DFT results

At the DFT-LDA level, ZnAlPS (space group R3m) (compare: mixture) shows a volume in LDA of 19.29 Å³ per atom and a formation energy in LDA of -0.732 eV per atom.
At the DFT-LDA level, Al₃Ca₃N₅ (space group P1̄, #2) (compare: mixture) shows a volume in LDA of 12.67 Å³ per atom and a formation energy in LDA of -1.497 eV per atom.
At the DFT-LDA level, BaZnOTe (space group P63mc) (compare: mixture) shows a volume in LDA of 24.12 Å³ per atom and a formation energy in LDA of -1.771 eV per atom.
According to DFT-LDA, ordered Hf₀.₈Ti₀.₂C (space group R3̄m, #166) (compare: mixture) has a volume in LDA of 11.51 Å³ per atom and a formation energy in LDA of -0.973 eV per atom.
According to DFT-LDA, YNiGe3 (space group Cmmm) (compare: mixture) has a volume in LDA of 17.03 Å³ per atom and a formation energy in LDA of -0.682 eV per atom.
According to DFT-LDA, In₃Se₄ (space group R3̄m, #166) (compare: mixture) has a volume in LDA of 23.88 Å³ per atom and a formation energy in LDA of -0.498 eV per atom.
At the DFT-LDA level, B₂Nb₂Ru (space group P4/mnc, #128) (compare: mixture) shows a volume in LDA of 11.45 Å³ per atom and a formation energy in LDA of -0.657 eV per atom.
According to DFT-LDA, CaHgO₂ (space group R3̄m, #166) (compare: mixture) has a volume in LDA of 16.23 Å³ per atom and a formation energy in LDA of -2.022 eV per atom.
According to DFT-LDA, In6WO12 (space group R-3) (compare: mixture) has a volume in LDA of 11.97 Å³ per atom and a formation energy in LDA of -1.996 eV per atom. As measured, it has a volume of 12.19 Å³/atom (diffraction).